Calculated properties

Q: What does HSEsol give for NiPt₃Te₈ [R3̄m]?
A: The calculated band gap is 0.0 eV.

Task: estimate the DFT-r2SCAN result for ScMnIr [Imma].
Answer: calculated band gap 0.0 eV

Q: What does DFT-HSE06 give for Zn₄CoHf₅ [P4/mmm]?
A: The calculated band gap is 0.0 eV.

Q: What does rVV10 give for CH3N3O2S [P-1]?
A: The calculated band gap is 3.8 eV.

Task: estimate the r²SCAN+rVV10 result for GeWSSe3 [Pm] (on the lattice of SnWSSe3).
Answer: calculated band gap 0.0 eV

Q: What does AM05 give for AlRuLa [C2/m]?
A: The calculated band gap is 0.0 eV.

Q: What does DFT-HSE06 give for tetragonal MoFeSr₂O₆ [I4/mmm] (remark: doubtful)?
A: The calculated band gap is 0.0 eV.
Experimentally, it has a band gap of 0 eV (a metal, no gap).

Task: estimate the DFT-HSE06 result for BC8 Si.
Answer: calculated band gap 0.0 eV
When it is measured, the band gap is 0.03 eV (BC8, direct).

Task: estimate the r²SCAN+SOC result for Ir₃Ge [Pm3̄m] (lattice fixed to that of Ni₃Ge).
Answer: calculated band gap 0.0 eV

Q: What does DFT-HSE06 give for Cd₂Pb₃Te₅ [R3̄m]?
A: The calculated band gap is 0.4 eV.

Q: What does DFT-PBEsol give for SnK₂SeTe [P2₁/m] (uniaxial strain ∥ [010]: +1.5%)?
A: The calculated band gap is 0.8 eV.

Task: estimate the SCAN0 result for HfAgCuRb₂Te₄ [C222] (at a pressure of 4 GPa).
Answer: calculated band gap 2.5 eV